Simulation summary

compound & space group & case & method & result & observed \\
\hline
Sc$_{3}$Co$_{2}$ZnIn$_{3}$ & P-6, No. 174 & - & r2SCAN & density 6.69 g/cm³; energy above competing phases 36 meV/atom; cohesive energy 3.73 eV/atom; states at Fermi level 0.72 per eV per atom & - \\
ScMnC2 & P4/nmm & - & r2SCAN & largest atomic moment 2.09 μB; magnetisation 0.00 T; size of the spin polarisation at Fermi level 0.0 %; lead of parallel spins over the best other order -5.6 meV per magnetic atom & - \\
TlYS$_{2}$ & R-3m, No. 166 & - & HSE06, on the structure from r2SCAN+rVV10, of the electrons alone, at long wavelengths & refractive index in HSE06 2.519; birefringence in HSE06 0.128 & - \\
Na$_{3}$VO$_{4}$ & P-43n, No. 218 & - & r2SCAN & density 2.77 g/cm³; energy above competing phases 49 meV/atom; cohesive energy 4.70 eV/atom & Na3VO4 (cubic): density = 2.722 g/cm³ \\
RbPO$_{3}$ & Pnma, No. 62 & - & HSE06 & magnetic moment 0.00 μB/atom & - \\
BeCO$_{3}$ & R-3c, No. 167 & - & HSE06 & magnetic moment 0.00 μB/atom & - \\
Y$_{3}$ScO$_{6}$ & R-3, No. 148 & spin-restricted & PBE & density 4.73 g/cm³; cohesive energy 7.12 eV/atom & - \\
YCuW2O8 & P-1 & - & r2SCAN & volume 12.9 Å³/atom & YCuW2O8 (P1): volume = 12.59 Å³/atom (diffraction) \\
Li$_{9}$Mn$_{2}$P$_{4}$Cl & I4/m, No. 87 & - & r2SCAN+rVV10 & lead of parallel spins over the best other order -273 meV per magnetic atom & - \\
lucabindiite (KAs$_{4}$O$_{6}$Cl) & - & - & PBE & volume 18.9 Å³/atom & volume = 17.68 Å³/atom (diffraction) \\
CsCoFeSe$_{3}$ & Ama2, No. 40 & - & r2SCAN+rVV10 & density 4.93 g/cm³; energy above competing phases 24 meV/atom; cohesive energy 3.86 eV/atom & - \\
Tl5Se2I & I4/mcm & - & DD-r2SCANH with spin-orbit coupling & excess of the least direct gap over the band gap by DD-r2SCANH 0.00 eV & - \\
BaAg$_{2}$CuV$_{2}$O$_{8}$ & P-1, No. 2 & - & r2SCAN & density 5.61 g/cm³; energy above competing phases 13 meV/atom; cohesive energy 5.10 eV/atom & - \\
C$_{20}$Sb$_{3}$O$_{2}$F$_{5}$ & P1, No. 1 & - & r2SCAN & formation energy -0.69 eV/atom & - \\
pyrite-type MgTe$_{2}$ & - & - & r2SCAN+rVV10 & theoretical least direct gap 1.35 eV & - \\
LiGaBr3 & P21/m & - & HSE06 & theoretical least direct gap 4.22 eV & - \\